Calculated properties

GaP (R-3m) (P = 8 GPa) was studied in DFT-LDA, where its average volume per atom equals 18.2 Å³/atom. As measured, GaP (F-43m) at ambient pressure has a volume of 20.24 Å³/atom (diffraction).
Within DFT (PBEsol), PtPdGeSi (Pmn21) (uniaxially strained by -1% along [001]) is found to have an average volume per atom of 15.3 Å³/atom.
NbMoSe3S (P3m1) was studied in GFN1-xTB (tight binding), where its average volume per atom equals 18.2 Å³/atom.
Within PET-MAD-S 1.6 (machine-learned potential), WMoN2 (P3m1) (+0.5% biaxial strain in the (0001) plane) is found to have an average volume per atom of 10.1 Å³/atom.
La2Cl3I3 (Amm2) (uniaxially strained by -0.75% along [100]) was studied in PBE+D3(BJ), where its average volume per atom equals 31.3 Å³/atom.
CoNiTe2 (P-3m1) (P = 20 GPa) was studied in CHGNet 0.3.0 (machine-learned potential), where its average volume per atom equals 15.6 Å³/atom.
Within DFT (PBEsol), MgCoO2 (Pmc21) is found to have an average volume per atom of 11.6 Å³/atom.
Ni4SiGe (P-6m2) was studied in DFT (PBE), where its average volume per atom equals 11.5 Å³/atom.
PdAu (Fd-3m) was studied in DFT (PBEsol), where its average volume per atom equals 15.9 Å³/atom.
Within DFT (PBE), KCuF2 (P4/mmm) is found to have an average volume per atom of 15.8 Å³/atom.
Within DFT-LDA, GeSi2O6 (C2) (uniaxially strained by +0.5% along [010]) is found to have an average volume per atom of 12.1 Å³/atom.
Ti2PtAg (P4/mmm) was studied in DFT (PBE), where its average volume per atom equals 16.4 Å³/atom.
Co6MoSi6 (P6/mmm) was studied in GFN1-xTB (tight binding), where its average volume per atom equals 12.4 Å³/atom.
Within PET-OMat-S (machine-learned potential), Zn3Se2Te (P-3m1) is found to have an average volume per atom of 21.0 Å³/atom.
Within GFN1-xTB (tight binding), TiSi6C7 (R3m) (uniaxially strained by +1.5% along [0001]) is found to have an average volume per atom of 11.4 Å³/atom.
CoPt3Si4 (I4mm) was studied in MACE-MPA-0 (machine-learned potential), where its average volume per atom equals 13.7 Å³/atom.
ZrCl4 (P2/c) was studied in PBE+D3(BJ) (remark: doubtful), where its average volume per atom equals 27.6 Å³/atom. As measured, it has a volume of 27.82 Å³/atom (diffraction).
CsGaF4 (I-4m2) was studied in SCAN, where its average volume per atom equals 19.4 Å³/atom.
Within DFT-LDA, Ni4NbGe3 (Pm) is found to have an average volume per atom of 12.7 Å³/atom.
Within vdW-DF-cx, RuCu2Al6 (I4/mmm) (P = 1.5 GPa) is found to have an average volume per atom of 16.3 Å³/atom.
GeBi4Te7 (P-3m1) (ε_biax = +1.5% in the (0001) plane) was studied in DFT-LDA, where its average volume per atom equals 31.9 Å³/atom.
CsCl-type TlI (Pm-3m) was studied in DFT-LDA, where its average volume per atom equals 34.4 Å³/atom. Experiment gives it a volume of 36.99 Å³/atom (diffraction).
Within PET-OMAD-S (machine-learned potential), alpha-Zn3P2 is found to have an average volume per atom of 17.9 Å³/atom. Measurements on it find a volume of 18.59 Å³/atom (diffraction).
Within rev-vdW-DF2, WMoS4 (P-6m2) is found to have an average volume per atom of 17.9 Å³/atom.
VSSe (P3m1) (-1% biaxial strain in the (0001) plane) was studied in PBE+D3(BJ), where its average volume per atom equals 17.6 Å³/atom.
Within PET-MAD-S 1.6 (machine-learned potential), Sn (P63/mmc) (ε_biax = +1.6% in the (11-20) plane) is found to have an average volume per atom of 36.3 Å³/atom. In experiments on unstrained Sn (I41/amd), the volume is 27.05 Å³/atom (diffraction).
Within PBE+U, BaNi2P2O8 (R-3) is found to have an average volume per atom of 12.3 Å³/atom. Measurements on it find a volume of 11.98 Å³/atom (173 K, diffraction).
Within r2SCAN meta-GGA, CrSi2 (P6422) is found to have an average volume per atom of 11.6 Å³/atom. When it is measured, the volume is 12.02 Å³/atom (diffraction).
In2GaAlAs3P (Cm) (-1.2% biaxial strain in the (001) plane) was studied in PET-OMat-S (machine-learned potential), where its average volume per atom equals 25.3 Å³/atom.
Within DFT (PBEsol), Y2Sc2InN5 (R3m) is found to have an average volume per atom of 12.7 Å³/atom.
Within Stillinger-Weber (force field), HgZn3Se2Te2 (P3m1) (ε_biax = -3% in the (0001) plane) is found to have an average volume per atom of 25.8 Å³/atom.
Within DFT (PBE), FeAl2F9 (P-3m1) is found to have an average volume per atom of 13.1 Å³/atom.